We ran HSE06+D3 on orthorhombic iodine and found that its Debye temperature is 132 K. In experiments on it, the Debye temperature is 106 K (measured at about half the Debye temperature). We ran HSE06+D3 on 3C-silicon carbide and found that its Debye temperature is 1199 K. When SiC (F-43m) is measured, the Debye temperature is 1200 K (3C, 300 K). When hexagonal ReB2 [P63/mmc] is calculated with HSE, the Debye temperature is 767 K. As measured, ReB2 (P63/mmc) has a Debye temperature of 731 K (hexagonal ReB2 type, 295 K, from elastic constants, resonant ultrasound spectroscopy). When α-Zr [P63/mmc] is calculated with HSE06+D3, the Debye temperature is 331 K. In the lab, it shows a Debye temperature of 290 K (hexagonal).